First-principles data

Task: estimate the DFT-r2SCAN result for monoclinic Ca3ZrNb2N6 (C2/m, #12).
Answer: V/N 12.4 Å³ per atom

Q: What does r2SCAN+rVV10 give for monoclinic TlAg2IBr2 (P21/m, #11)?
A: The V/N is 30.3 Å³ per atom.

Q: What does DFT-r2SCAN give for tetragonal TiFe4Si2 (P42/mnm, #136)?
A: The V/N is 12.7 Å³ per atom.

Task: estimate the DFT-r2SCAN result for trigonal K3Sc(PO4)2 (P-3, #147).
Answer: V/N 14.0 Å³ per atom
Measurements on it find a volume of 13.99 Å³/atom (293 K, diffraction).